DFT results

[SevenNet-l3i5+D3(BJ) (machine-learned potential)] Al4TeSeS2 (P3m1), +1.5% biaxial strain in the (0001) plane, other dimensions held: lowest zone-center optical phonon frequency (negative if imaginary) = 19.44 cm-1
[HSE06] ordered In0.75Al0.25P (R3m, No. 160), (0001) biaxial strain, ε = +2%: calculated min. direct gap = 1.749 eV [lab value: In0.75Al0.25P (alloy, P63mc): band gap 2.05 eV (nanostructure, 300 K, cathodoluminescence)]
[LDA] RuMo2Si6 (P-3m1, No. 164): density of states within about 0.2 eV of the Fermi energy = 0.548 states/eV per atom
[HSE06@PBE] CsLaNF (R3m, No. 160), +1.5% axial strain in the [11-20] direction: calculated band gap = 2.4 eV
[r2SCAN] Ga2AlPSb2 (P3m1, No. 156), (0001) biaxial strain, ε = +2.25%: volume per atom = 27 A^3/atom
[HSEsol] Ba3O2Se (P-3m1, No. 164): calculated min. direct gap = 2.669 eV
[Stillinger-Weber (force field)] ordered Cd0.75Zn0.25Se (P2_1, No. 4): volume per atom = 26 A^3/atom
[LDA] HfTi6N7 (I4/mmm, No. 139): volume per atom = 9 A^3/atom